compound	space group	expt.	method	cell volume per atom [Å³/atom]
NbPtAu	P4mm	-	DFT (r2SCAN)	16.6
Tl₈Si₃Te₃Se₇	P-1	-	r2SCAN+rVV10	31.2
Sb₃O₄Cl	P2/c	-	DFT (r2SCAN)	18.4
Hf₂NbN₃	P-6m2	-	DFT (r2SCAN)	11.4
C15 Laves phase CeRh₂	-	-	DFT (PBE)	18.1
NaBiO₂	C2/c	volume 15.60 Å³/atom (diffraction)	r2SCAN+rVV10	15.1
ZrNBr	R-3m	ZrNBr (Pmmn): volume 21.37 Å³/atom (diffraction)	r2SCAN+D4	18.9
B1 BaSe	-	volume 35.94 Å³/atom (diffraction)	r2SCAN+rVV10	36.1